formula	space group	system	method	remark	result	lab value
Sr2Sm2Zr3F22	No. 12	-	PBE0	4f levels left out	calculated direct band gap 9.07 eV	-
Tb2MnSbO7	No. 74	-	r2SCAN+U+rVV10	-	formation energy from the elements -2.9 eV atom⁻¹	-
PbBiO2I	P21/m	-	DFT-r2SCAN	-	mass per unit volume 7.65 g cm⁻³; energy relative to competing phases 31 meV/atom; cohesion energy 3.60 eV atom⁻¹	-
Cu3FeS4	No. 121	-	DFT-r2SCAN	-	V/N 18 A^3/atom	-
SrMnAs2	No. 62	-	DFT-r2SCAN	-	V/N 23 A^3/atom	-
FeSi-type OsSi	No. 198	-	r2SCAN+rVV10	-	compression modulus 231 GPa	-
Tl2HfBr6	No. 225	-	DFT-PBE	-	V/N 35 A^3/atom	-
Rb3La2AuO4	No. 166	-	DFT-r2SCAN	-	V/N 22 A^3/atom	-
LiTaSe3	No. 62	no spin	r2SCAN+rVV10	-	V/N 24 A^3/atom	-
Ac2PtPb	Fm-3m	-	DFT-r2SCAN	-	formation energy from the elements -0.8 eV atom⁻¹	-
TlSnF3	No. 9	-	r2SCAN+rVV10	-	calculated E_g 3.0 eV	-
Ce2CoGe6	No. 38	-	DFT-r2SCAN	the magnetic order is undecided	magnetic moment 0.0 Bohr magnetons per atom	-
Li3EuMoN4	No. 215	-	the Hubbard-I limit (on PBEsol, with multiplets scaled to measurement)	-	charge transfer energy Δ_CT from the occupied bands to the 4f shell 1.3 eV; lanthanide valence in the Hubbard-I approximation 3	-
Na2TaNbO6	No. 146	-	DFT-HSE06	-	calculated direct band gap 4.27 eV	-
GdCdTl	No. 186	-	DFT-r2SCAN	-	V/N 26 A^3/atom	-
SrAl2Ge2	No. 164	-	DFT-r2SCAN	-	formation energy from the elements -0.5 eV atom⁻¹	-
Sr3InO	No. 221	-	DFT-PBE	-	mass per unit volume 4.56 g cm⁻³; cohesion energy 3.34 eV atom⁻¹; D(E_F) 1.05 per eV per atom	-
CsPF6	No. 148	-	DD-RSH-CAM with spin-orbit coupling	-	calculated E_g^dir − E_g (DD-RSH-CAM) 0.17 eV	-
Na9Sm6NbO16	No. 3	-	DFT-HSE06	-	formation energy from the elements -2.6 eV atom⁻¹	-
V3Re	Fm-3m	element: N	DFT-r2SCAN	-	average binding energy per inserted N atom 1.18 eV	-
LaCuSe2	No. 14	-	DFT-r2SCAN	-	V/N 23 A^3/atom	volume 23.06 Å³/atom (diffraction)
Li2CuNiO4	I-4m2	-	DFT-r2SCAN	-	formation energy from the elements -1.4 eV atom⁻¹	-
Bi(OH)F2	No. 1	-	an optimally tuned hybrid with spin-orbit coupling	-	calculated E_g 5.9 eV	-
NaLiGeF6	No. 149	-	r2SCANh	-	calculated E_g 8.6 eV	-
Er2Pd5In	No. 123	-	DFT-r2SCAN	-	V/N 18 A^3/atom	-
CeGdSc2O6	No. 26	-	r2SCAN+U	-	formation energy from the elements -3.9 eV atom⁻¹	-
NiMnF4	No. 65	-	r2SCAN+U	-	highest magnetic moment on any atom 4.25 μB; μ_0M 0.48 T; energy by which FM order is favored over the best competing order -28 meV per magnetic atom	-
BaSr2BN3	P4mm	-	r2SCAN+rVV10	-	mass per unit volume 4.70 g cm⁻³; energy relative to competing phases 5 meV/atom; cohesion energy 4.95 eV atom⁻¹	-
Ta3VOs2Ge3	Ima2	-	DFT-r2SCAN	-	formation energy from the elements -0.4 eV atom⁻¹	-
LiAlF4	P2/c	-	DFT-r2SCAN	-	modulus of rigidity (G) 43.7 GPa; tensile modulus 108 GPa	-
Cs2HgMnCl6	No. 123	-	DFT-r2SCAN	-	magnetic moment 0.0 Bohr magnetons per atom	-
palladinite (PdO)	-	-	DFT-PBE	-	V/N 13 A^3/atom	volume 12.23 Å³/atom (diffraction)